La$_7$Cu$_3$ [P6$_3$mc]
functional: r2SCAN
normalized volume derivative of the magnetic moment, (V/M)(dM/dV): 1.12
bulk modulus −V(∂P/∂V): 35.4 GPa

LaFe2Ga8 [Pbam]
functional: r2SCAN
normalized volume derivative of the magnetic moment, (V/M)(dM/dV): 3.08
bulk modulus −V(∂P/∂V): 87.7 GPa

TiV2N [P4/nmm]
functional: r2SCAN
normalized volume derivative of the magnetic moment, (V/M)(dM/dV): 6.58
bulk modulus −V(∂P/∂V): 196 GPa

Mg$_3$FeO$_4$ [P2$_1$/m]
functional: r2SCAN+U
normalized volume derivative of the magnetic moment, (V/M)(dM/dV): -0.01
bulk modulus −V(∂P/∂V): 157 GPa
experiment: Mg0.75Fe0.25O (alloy, Fm-3m): bulk modulus = 160 GPa (300 K, spin-crossover EOS refit)

Mn$_3$AsN [I4/mcm]
functional: r2SCAN
normalized volume derivative of the magnetic moment, (V/M)(dM/dV): 0.61
bulk modulus −V(∂P/∂V): 86.0 GPa

AlTi$_2$V$_2$N$_3$ [P6$_3$/mmc]
functional: r2SCAN
normalized volume derivative of the magnetic moment, (V/M)(dM/dV): 2.98
bulk modulus −V(∂P/∂V): 210 GPa

ordered Fe$_7$Ga$_{0.5}$Al$_{0.5}$ [Cmmm]
functional: r2SCAN
normalized volume derivative of the magnetic moment, (V/M)(dM/dV): 0.64
bulk modulus −V(∂P/∂V): 163 GPa

Nb$_4$V$_2$Mo$_3$ [P$\bar{3}$m1]
functional: r2SCAN
normalized volume derivative of the magnetic moment, (V/M)(dM/dV): 7.16
bulk modulus −V(∂P/∂V): 190 GPa